| formula | symmetry | system | method | remark | result | measured |
|---|---|---|---|---|---|---|
| ZrTi3Nb2N6 | P4/mmm | +1.5% [100] uniaxial strain | PET-MAD-S 1.6 (machine-learned potential) | - | cell volume per atom 10.5 Å³ per atom | - |
| TaWMo4P6 | Pmm2 | under biaxial strain of -1.6% in the (010) plane | GGA-PBEsol | - | cell volume per atom 14.1 Å³ per atom | - |
| half-Heusler TiCoSb | F-43m | pressure: 2 GPa | r²SCAN | - | a-axis lattice constant 5.828 Å; volumetric mass density 7.668 g/cm^3; mean nearest-neighbor separation 2.524 Å; shortest Sb–neighbor distance in the first coordination shell 2.524 Å; longest Sb–neighbour distance in the first coordination sphere 2.524 Å; ΔV/V -1.249 % | TiCoSb (MgAgAs type (half-Heusler), F-43m) at ambient pressure: a = 5.872 Å |
| K2ZrMoO6 | P4/mmm | - | revTPSS | doubtful: it includes the strain energy of another functional's geometry | formation energy -2.31 eV atom⁻¹ | - |
| Al7P4As2Sb | Cm | - | GFN1-xTB (tight binding) | without LO-TO splitting | top zone-centre optical mode 435 cm-1 | - |
| Li5NCl2 | R-3m | pressure: 12 GPa | GGA-PBEsol | - | lowest optical phonon frequency at Γ (imaginary shown as negative) 147.6 cm-1 | - |
| HfSn2S3Se3 | - | sheet | r²SCAN | - | directional harmonic mean hole mass ⟨1/m_h*⟩⁻¹ 0.275 m₀ | - |
| KAlMo2O8 | P-3m1 | +1.2% biaxial strain in the (0001) plane | GGA-PBE | doubtful | directional harmonic mean hole mass ⟨1/m_h*⟩⁻¹ 2.877 m₀ | - |
| sc As | - | - | PBE+D4 | - | average Fermi velocity 16.35 10⁵ m/s | - |
| CrNbO4 | Cmmm | - | PET-OMat-S (machine-learned potential) | - | bulk modulus B 196 GPa | CrNbO4 (alloy, P42/mnm): bulk modulus = 180 GPa |
| zinc-blende SnSb | - | - | GGA-PBE | - | electronic DOS in a window of about ±0.4 eV centered on the Fermi energy 0.784 states/eV per atom; E − E(P-6m2) 51.90 meV/atom | - |
| ScInN2 | R-3m | -3% uniaxial strain along [0001] | GGA-PBEsol | - | theoretical bandgap energy 1.93 eV | - |
| AgCuSn | P3m1 | - | MACE-MPA-0 (machine-learned potential) | - | lowest optical phonon frequency at Γ (imaginary shown as negative) 55.94 cm-1 | - |
| WReS3Se | P3m1 | - | GGA-PBE | - | net magnetization 0.06 μB per atom | - |
| Heusler TiCo2Sn | - | - | GGA-PBEsol | - | formation energy -0.43 eV atom⁻¹ | formation enthalpy = -154 kJ/mol, or -0.398 eV/atom (powder, 298 K, high-temperature direct synthesis calorimetry) |
| RbLaAu4O8 | I-4 | - | GGA-PBEsol | - | cell volume per atom 14.3 Å³ per atom | - |